tetragonal BaWO$_{4}$ (space group I4$_{1}$/amd) / GGA-PBEsol / volume per atom: 19.0 Å3/atom
trirutile MgBi$_{2}$O$_{6}$, -1% biaxial strain in the (001) plane / GGA-PBEsol / theoretical electronic band gap: 0.00 eV; vs observed: unstrained MgBi2O6 (trirutile, P42/mnm): band gap = 1.61 eV
orthorhombic CdZn$_{7}$Se$_{2}$Te$_{6}$ (space group Pmm2) / r²SCAN / lowest optical-branch frequency at the BZ center (negative for an imaginary mode): 32.31 cm^-1 / average ε$_{∞}$: 7.556 / orientationally averaged refractive index in the long-wavelength limit: 2.749
trigonal Zn$_{2}$Hg$_{2}$SSe$_{3}$ (space group P3m1) / r²SCAN (remark: doubtful: the gap is so narrow that the bands may be inverted) / electron effective mass m*: 0.05 m₀
trigonal InAu$_{2}$ZnGa (space group P3m1) / BEEF-vdW / E$_{form}$: -0.14 eV atom⁻¹
orthorhombic AuCuAl (space group Ama2) / GAM / average DOS within approximately ±0.2 eV of the Fermi level: 0.258 states/eV per atom
triclinic WTiZrSnS$_{8}$ (space group P$\bar{1}$) / SG4 / E$_{form}$: -0.89 eV atom⁻¹
Hf4Al2SiGe3 (space group Cm) / SOGGA / volume per atom: 17.0 Å3/atom
orthorhombic InGaTe$_{3}$ (space group Cmc2$_{1}$), +4.5% uniaxial strain along [100] / r²SCAN+D3(BJ) / ΔE vs. the undeformed cell: 10.63 meV/atom / uniaxial stress (tension positive): 2.236 GPa
tetragonal MgInZr$_{8}$Cu$_{2}$ (space group I4/mmm) / PET-OMat-S (machine-learned potential) / bulk modulus: 81 GPa
AuCu I / PET-OMat-S (machine-learned potential) / volume per atom: 14.9 Å3/atom; vs observed: volume = 14.39 Å³/atom (diffraction)
rhombohedral SiGe (space group R$\bar{3}$m), +1% biaxial strain in the (11-20) plane / HLE16 / theoretical direct band gap: 0.877 eV